First-principles data

rhombohedral PdPt3Se8 (palladium platinum selenide) (R-3), +2.4% biaxial strain in the (0001) plane by DFT (PBEsol) → V/N 19.6 Å3/atom
triclinic ordered CoPTe0.625Se0.375 (P1), -1% biaxial strain in the (001) plane by DFT (PBEsol) → V/N 15.3 Å3/atom
trigonal Ru-Co-Ag-Al compound RuCoAg2Al6 (P3m1), -1.2% biaxial strain in the (10-10) plane by HSEsol+SOC → V/N 15.2 Å3/atom
tetragonal dimagnesium germanide (P4/nmm) by LAK → V/N 20.5 Å3/atom
tetragonal yttrium(III) phosphate (I41/amd) by SevenNet-0 (machine-learned potential) → V/N 10.5 Å3/atom; vs experiment: volume 11.94 Å³/atom (diffraction)
cubic Ti-Ni-Al compound Ti6NiAl (Pm-3) by r2SCAN+rVV10 → V/N 15.6 Å3/atom
monoclinic Ca3Cu3Ga6Sn2Si (C2), at 6 GPa by PET-OMat-S (machine-learned potential) → V/N 18.5 Å3/atom
cubic Ca6Mg2N (calcium magnesium nitride) (Fm-3m) by HSE06 hybrid DFT → V/N 30.9 Å3/atom
tetragonal CaAg2Se4 (calcium silver selenide) (I41/a), at 2 GPa by r2SCAN meta-GGA → V/N 23.5 Å3/atom
trigonal V2PdAuS4 (vanadium palladium gold sulfide) (P-31m) by r2SCAN meta-GGA → V/N 16.3 Å3/atom
tetragonal ordered Mg0.25Cd0.5Hg0.25S (I-42m), -0.8% uniaxial strain along [100] by DFT (PBEsol) → V/N 24.3 Å3/atom
rhombohedral SrSiF (R-3m) by HSEsol → V/N 19.6 Å3/atom